First-principles data

HSE06+D3 gives triclinic C14H12Cl6Si2 [P-1] (+1.5% biaxial strain in (001), no Poisson relaxation) a theoretical min. direct gap of 5.278 eV. r2SCAN+D4 predicts that triclinic C8H6N2O2S4 [P-1] has a V/N of 12.3 Å³ per atom. Measurements on it find a volume of 12.81 Å³/atom (298 K, diffraction). PBE+U gives orthorhombic intermetallic EuOs2Fe10 [Immm] a V/N of 13.4 Å³ per atom. PBEsol gives cubic Sr6TaO8 (strontium tantalum oxide) [Fm-3m] (-3% (001) biaxial strain) a V/N of 16.4 Å³ per atom. mBEEF gives orthorhombic indium vanadate a V/N of 13.7 Å³ per atom. Measurements on InVO4 (Cmcm) find a volume of 13.53 Å³/atom (diffraction). r2SCAN gives NbMo2CrN2 [P4mm] (remark: doubtful) a magnetic moment per atom of 0.36 μB per atom. PBEsol predicts that cubic Ca2WInO6 (calcium tungsten indium oxide) [Fm-3m] (at 6 gigapascals) (remark: doubtful: the average over energy may be far from the value at the Fermi level itself, and can even change the other way) has a N(E) within ~0.2 eV of EF of 0.695 states/eV per atom. PBEsol gives tetragonal intermetallic MgPd5Cd2 [I4/mmm] (remark: without LO-TO splitting) a highest Γ-point phonon frequency of 272 cm^-1. LDA predicts that monoclinic Cu4Hf2Te5S [Cm] (remark: doubtful: the gap is so narrow that the bands may be inverted) has a me* of 0.61 m0. PBEsol predicts that orthorhombic LuSe2 (lutetium selenide) [Pmmn] (uniaxially strained by -1.5% along [100]) (remark: doubtful: the k-mesh, or the interpolation on it, may be too coarse) has a strain energy of 1.488 meV/atom. PBEsol gives Hf5Cd4Al [P4/mmm] a formation enthalpy of -0.11 eV per atom. r2SCAN gives RbCaCO3F [P-6m2] a crystallographic density Dx of 3.230 g/cm3, an average nearest-neighbour interatomic distance of 1.799 angstrom, an a of 5.143 angstrom, a unit-cell parameter c of 4.591 angstrom and an avg. NN distance at the Ca site (8 neighbors) of 2.508 angstrom. PBEsol+SOC predicts that LaCuSb2O7Cl [P4/mmm] (at 12 GPa) has a magnetic moment per atom of 0.08 μB per atom. r2SCAN gives Cd2WNbN4 [P-6m2] (at 7.5 GPa) a (V − V0)/V0 of -3.030 %. r2SCAN gives Ag5Cu3 [P2/m] (-0.8% biaxial strain in the (001) plane) an a of 6.879 angstrom, a cell length b of 2.802 angstrom, a unit-cell parameter c of 6.989 angstrom, a crystallographic density Dx of 10.07 g/cm3, an average nearest-neighbour interatomic distance of 2.604 angstrom and a distance from copper to the closest atom in its first coordination shell of 2.496 angstrom. PET-MAD-S 1.6 (machine-learned potential) predicts that monoclinic In3Ga2P2Sb3 [C2] has a minimum optical phonon frequency ω_min at the Γ point (imaginary modes negative) of 60.67 cm^-1. rVV10 predicts that trigonal ScSb5Te9 [P3m1] (remark: doubtful: the gap is so narrow that the bands may be inverted) has a harmonic mean of the directional hole effective masses of 0.118 m0. MS0 predicts that tetragonal LiBSe2 [I-42d] (uniaxially strained by -1% along [001]) has a strong-absorption onset (α = 10 μm⁻¹) of 4.472 eV, a reflectance R at λ = 589 nm of 18.37 %, a refractive index n (λ = 589 nm) of 2.501, an extinction coefficient k at 589 nm of 0.000, a refractive index n (λ = 193 nm) of 2.990 and an extinction coefficient k at 193 nm of 2.121. PET-OMAD-S (machine-learned potential) predicts that tetragonal LaVSe4 (lanthanum vanadium selenide) [I41/a] has a V/N of 26.3 Å³ per atom. PBEsol gives monoclinic KZnSbBr2Cl4 [C2] a V/N of 30.3 Å³ per atom. HISS gives A15 Cr3Rh [Pm-3n] (strained +3% in shear between [110] and [001]) a theoretical energy band gap of 0.00 eV. When unstrained Cr3Rh (A15, Pm-3n) is measured, the band gap is 0 eV (a metal, no gap). TASK gives TaS2 [P42/mnm] a N(E) within ~0.2 eV of EF of 0.432 states/eV per atom. r2SCAN predicts that rhombohedral intermetallic Co5PdPt2 [R3m] has a V/N of 12.8 Å³ per atom. r2SCAN predicts that tetragonal CoPt7Si2 (cobalt platinum silicide) [I4/mmm] has a V/N of 15.1 Å³ per atom. SevenNet-0 (machine-learned potential) predicts that FeCo5Ga4 [P4/mmm] (+0.8% biaxial strain in the (100) plane) has a V/N of 12.0 Å³ per atom. vdW-DF3-opt2 gives monoclinic antimony pentachloride [P21/c] (at 1 gigapascals) a theoretical min. direct gap of 1.568 eV. rVV10 gives hexagonal Nb2SiC [P63/mmc] a N(E) within ~0.2 eV of EF of 0.351 states/eV per atom. PBEsol+U predicts that tetragonal calcium titanate [I4/mcm] (-4.5% (001) biaxial strain) has a theoretical min. direct gap of 2.837 eV. In experiments on unstrained CaTiO3 (orthorhombic perovskite, Pnma), the smallest direct gap is 3.5 eV (Gamma-Gamma, approximate). PET-OMat-S (machine-learned potential) predicts that rhombohedral Cd2Zn2STe3 [R3m] has a V/N of 30.4 Å³ per atom. TM predicts that monoclinic PbCd3S4 (lead cadmium sulfide) [Pm] (remark: doubtful: it relaxed to a cell whose proportions differ from the given one's by over 8%) has a V/N of 25.9 Å³ per atom. PBEsol predicts that SrGaAlSe4 [P4/nbm] has a me* of 0.30 m0. MACE-MPA-0 (machine-learned potential) gives hexagonal intermetallic Ag12Al5Sn [P-62m] a formation enthalpy of -0.05 eV per atom.